Simulation summary

* post-perovskite PtCaO3: GGA-PBE volume 11.8 Å³/atom [experimental value: volume = 11.40 Å³/atom (diffraction)]
* Mg2Ba [I41/amd]: GGA-PBE volume 38.8 Å³/atom [experimental value: Mg2Ba (P63/mmc): volume = 34.16 Å³/atom (diffraction)]
* Al3Er2C4 [P63/mmc]: r²SCAN volume 13.0 Å³/atom
* Hg4AgO4Cl [C2/c]: r2SCAN+rVV10 volume 17.3 Å³/atom